First-principles data

formula  symmetry  system  theory  remark  result  observed
δ-TiN  -  substitutional Re impurity at the Ti site, 1 in 16  OFR2  -  DOS within ~0.4 eV of E_F 0.441 states/eV per atom  -
Au6 Mg1  P4/mmm, No. 123  neutral Au vacancy (12-fold site), 28-atom cell  r2SCAN+SOC  -  DOS within ~0.4 eV of E_F 0.280 states/eV per atom  -
Ga3 S2 Se1  Cm, No. 8  2D form, 2 layers  r2SCAN  -  theoretical direct band gap 2.275 eV  -
LiCaAs  P4/nmm  (100) surface, 10.5 Å film  HISS  -  theoretical direct band gap 1.527 eV  -
W3Mo3Al2  R32  (10-10) surface, 8.1 Å film  HISS  -  theoretical energy band gap 0.00 eV  -
(1 0 0)-oriented Mo1 Ru1 V1 surface  P4/nmm, No. 129  7.5 Å film  PBEsol  -  surface energy σ 3.17 J/m^2  -
(0 0 1)-oriented Ge2 Ir1 Mo2 Ni1 surface  P-4m2, No. 115  18.9 Å film  HSEsol  doubtful: it includes the strain energy of another functional's geometry  surface energy σ 1.57 J/m^2  -
Ti3MoCo2Si2Ge  Pm  -  HSE06  -  theoretical energy band gap 0.00 eV  -
(1 0 0)-oriented In5 Ni2 Zr1 surface  I4/mmm, No. 139  4.3 Å film  LDA  doubtful: it includes the strain energy of another functional's geometry  surface energy σ 1.41 J/m^2  -
Se8 Sn2 Ta1 V1  P2/m, No. 10  substitutional Sb impurity at the Se site (next to 1 Sn and 2 Ta), 1 in 16  SevenNet-l3i5 (machine-learned potential)  doubtful: it includes the strain energy of another functional's geometry  substitutional energy 1.63 eV  -
InGaO3 II  -  substitutional Br impurity at the O site (3-fold site), 1 in 18  r2SCAN  -  unit-cell edge length a 3.468 Å; c-axis length 11.87 Å; avg. dopant–NN distance (3 neighbors) 2.394 Å; relative change in volume per atom 6.710 %  -
PtNi2Cu5  I4/mmm  (100) surface, 9.0 Å film  PBEsol  -  theoretical energy band gap 0.00 eV  -
N1 Ti1 Zr1  C2/m, No. 12  neutral N vacancy, 36-atom cell, from the pure elements  vdW-DF2  doubtful: it includes the strain energy of another functional's geometry  defect formation enthalpy ΔH_f 4.08 eV  -
C8 Nb1 Si4 Zr3  Pm, No. 6  substitutional B impurity at the C site (site 1 of 8), 1 in 16  r2SCAN+D3(BJ)-ATM+SOC  doubtful: it includes the strain energy of another functional's geometry  substitutional energy 0.91 eV  -
As1 Np1 S1  P4/nmm, No. 129  neutral antisite S on the As sublattice, 24-atom cell, from the pure elements  PBEsol  -  defect formation enthalpy ΔH_f -0.36 eV  -
Cr1 Pt4  I4/m, No. 87  -  PBEsol  -  bulk modulus B_0 260 GPa  -
(10-11)-oriented Ca1 Sb2 Zn2 surface  P-3m1, No. 164  10.2 Å film  r2SCAN  -  surface energy σ 0.35 J/m^2  -
Ba2 In1 Lu1 Se5  P21, No. 4  neutral antisite In on the Lu sublattice, 36-atom cell  r2SCAN  -  mean outward NN displacement Δr around the defect -0.010 Å; largest displacement of a host atom 0.045 Å  -
Au1 La4 Pt3  Pm-3m, No. 221  neutral antisite Au on the La sublattice (next to 2 Au and 4 Pt), 32-atom cell  HSE06  -  DOS within ~0.4 eV of E_F 0.494 states/eV per atom  -
(1 0 0)-oriented Ce1 Co1 Sb2 surface  P4/nmm, No. 129  8.6 Å film  LDA  -  E_vac − E_F 4.08 eV  -
NiAu2Ag3Pd6In3  Cm  -  MACE-MPA-0 (machine-learned potential)  -  formation energy per atom -0.02 eV atom⁻¹  -
(1 0 0)-oriented Bi1 Se1 Y1 surface  P4/nmm, No. 129  4.2 Å film  PBEsol  -  surface energy σ 0.36 J/m^2  -
Ni1 O6 Pt1 Sr2  R-3, No. 148  neutral O vacancy, 40-atom cell  HSE06  -  theoretical widest gap in the density of states around E_F 0.614 eV; theoretical energy separation between the highest filled and lowest empty states 0.614 eV  -
LaMn2Rh3  P6/mmm  neutral Mn vacancy, 36-atom cell  r2SCAN+rVV10  -  DOS within ~0.4 eV of E_F 0.708 states/eV per atom; spin polarization near E_F 8.67 %; cell spin magnetic moment 41.77 Bohr magnetons; largest local spin magnetic moment μ_spin 3.774 Bohr magnetons  -
Mg3La4Co2  P2/m  neutral Mg vacancy (10-fold site), 36-atom cell, from the pure elements  r2SCAN  -  defect formation enthalpy ΔH_f 1.17 eV  -
PrPd2Si2  I4/mmm  -  SevenNet-l3i5 (machine-learned potential)  not the ground state  mean atomic volume 18.2 Å³/atom  -
Al1 Mo1 Ni6  P4/mmm, No. 123  neutral Mo vacancy, 32-atom cell  PBEsol  -  DOS within ~0.4 eV of E_F 0.782 states/eV per atom  -
kagome-staircase Ni3V2O8  -  substitutional Pt impurity at the vanadium site, 1 in 4  HSE06  -  theoretical widest gap in the density of states around E_F 1.558 eV; theoretical energy separation between the highest filled and lowest empty states 1.558 eV; cell spin magnetic moment 11 Bohr magnetons; largest local spin magnetic moment μ_spin 1.679 Bohr magnetons  undoped Ni3V2O8 (Kagome staircase, Cmce): band gap = 2.29 eV (single crystal, 300 K, optical absorption)
B1 Ir1 N1 Sr1  P4/nmm, No. 129  -  r2SCAN+SOC  doubtful: it includes the strain energy of another functional's geometry  formation energy per atom -0.88 eV atom⁻¹  -
Hf1 K1 Te2  R3m, No. 160  -  PET-OMat-S (machine-learned potential)  -  mean atomic volume 31.6 Å³/atom  -
Cl3 H1 Mn1  P-1, No. 2  2D form, 2 layers  rVV10  not the ground state  E_vac − E_CBM 4.50 eV  -
(1 1 0)-oriented Ag2 Sc1 Zn1 surface  Cmcm, No. 63  10.2 Å film  WC  doubtful: it includes the strain energy of another functional's geometry  surface energy σ 1.12 J/m^2  -